DFT-HSE06 run on TlBa2InO5 (space group Ima2) finished: calculated band gap = 1.42 eV
GW (G0W0@r2SCAN) run on tungstia (space group P-421m) finished: calculated band gap = 2.75 eV; vs measured: WO3 (phase not stated): band gap = 2.8 eV (indirect, approximate)
DFT-r2SCAN run on TiIrGe (space group Pnma) finished: calculated band gap = 0.00 eV; vs measured: band gap = 0 eV (a metal, no gap)
DFT-HSE06 run on CrMnGa (space group I4mm) finished: calculated band gap = 0.00 eV
DFT-HSE06 run on CeNCl (space group R-3m) finished: calculated band gap = 2.19 eV
DFT-HSE06 run on Ca2Mg2As3 (space group C2/m) finished: calculated band gap = 1.04 eV
DFT-r2SCAN run on La7Ru3 (space group Pnma) finished: calculated band gap = 0.00 eV
DFT-HSE06 run on FeTiIrO6 (space group P-31c) finished: calculated band gap = 0.00 eV
DFT-r2SCAN run on Sc2O2Se (space group P-3m1) finished: calculated band gap = 1.42 eV
DFT-r2SCAN run on Zr6Pd5Au (space group C2/m) finished: calculated band gap = 0.00 eV
DFT-r2SCAN run on Y2Au3Si (space group Fmmm) finished: calculated band gap = 0.00 eV
DFT-r2SCAN run on Sr2Pd3InGa4 (space group P-4m2) finished: calculated band gap = 0.00 eV
DFT-HSE06 run on C9H10BrNO (space group Cc) finished: calculated band gap = 4.10 eV
DFT-HSE06 run on Rb3AcNb2O8 (space group P-3m1) finished: calculated band gap = 5.73 eV
DFT-r2SCAN run on LaMgZn (space group Pmma) finished: calculated band gap = 0.00 eV
DFT-r2SCAN run on Co2ZnB (space group C2/m) finished: calculated band gap = 0.00 eV